Simulation summary

crystal & symmetry & case & experimental value & method & remark & result \\
\hline
GeC & R-3m & +1% uniaxial strain along [1-100] & - & PBEsol & - & lattice constant c 16.38 Å; density 5.654 g/cm³; mean distance to the nearest neighbour 1.781 Å; shortest distance from Ge to its first shell of neighbours 2.005 Å; longest distance from Ge to its first shell of neighbours 2.013 Å; mean transverse strain -0.135 % \\
TiAlCu$_{2}$ & P4mm & - & - & optB88-vdW & - & density of states within about 0.2 eV of the Fermi level 0.632 states/eV per atom; mean Fermi velocity 3.813 10⁵ m/s \\
3R-CaGe2 & R-3m & - & - & PBEsol & doubtful & Drude plasma energy (in the basal plane) 1.959 eV \\
B$_{2}$NP & P3m1 & +2.4% axial strain in the [1$\bar{1}$00] direction & - & GW (G0W0@PBE) & - & theoretical smallest direct gap 1.578 eV \\
B2 AuZn & Pm-3m & at 10 GPa & - & r²SCAN & without LO-TO splitting & highest zone-center phonon 165 cm-1 \\
NbAl$_{2}$Ir & P4/mmm & - & - & PET-MAD-S 1.6 (machine-learned potential) & - & shear modulus (Hill average) 55.42 GPa; Young's modulus (Hill average) 150.9 GPa; elastic constant C11 253.1 GPa; elastic constant C12 169.5 GPa; elastic constant C13 137.9 GPa; elastic constant C33 246.1 GPa \\
wurtzite MgSe & P63mc & at 1.5 GPa & MgSe (zinc blende, F-43m) at ambient pressure: band gap 4.05 eV (300 K) & GW (G0W0@PBE) & - & theoretical band gap 4.2 eV \\
ZnSe (zinc monoselenide) & - & - & volume 22.55 Å³/atom (diffraction) & PBEsol & - & volume 22 Å³/atom \\
NaHg$_{2}$ & Fd$\bar{3}$m & using the NaAg$_{2}$ cell parameters & - & PBEsol & - & mean distance to the nearest neighbour 2.934 Å; mean distance from the Hg site to its 6 nearest neighbours 2.774 Å \\
wurtzite ZnO & P63mc & +1.5% uniaxial strain along [0001] & - & PBEsol & - & lowest optical phonon at the zone centre (negative if imaginary) 87.46 cm⁻¹ \\
rocksalt lanthanum monophosphide & Fm$\bar{3}$m & - & bulk modulus 67 GPa & PBEsol & - & bulk modulus 78 GPa \\
Ta$_{2}$PtAl$_{5}$ & P4/mmm & - & - & r²SCAN+D3(BJ) & - & density of states within about 0.2 eV of the Fermi level 0.746 states/eV per atom \\